Crystal; Space group; System; observed; Method; Volume [Å³ per atom]
AlGaAs2; Ima2; -; -; GGA-PBEsol; 22.8
Mn2PAs; Pmn21, orthorhombic; +1.5% isotropic strain within the (001) plane; -; MACE-MPA-0 (machine-learned potential); 13.2
rhombohedral dichromium triselenide; -; -1.2% isotropic strain within the (0001) plane; unstrained Cr2Se3 (R-3): volume 19.49 Å³/atom (diffraction); GGA-PBE; 20.2
Rb4KFe3O6; I-42d, tetragonal; -; -; PBE+U; 20.5
bismuth orthosilicate; I-43d, cubic; -; volume 14.28 Å³/atom (diffraction); GGA-PBEsol; 14.3
RuCoCu4Al6; P2/m, monoclinic; -; -; PW91; 14.1
Y2Al5BN8; P3m1; at 3 GPa; -; PET-OMat-S (machine-learned potential); 11.6
Sb2Sn2O7; Fd-3m, cubic; -; -; r²SCAN; 13.2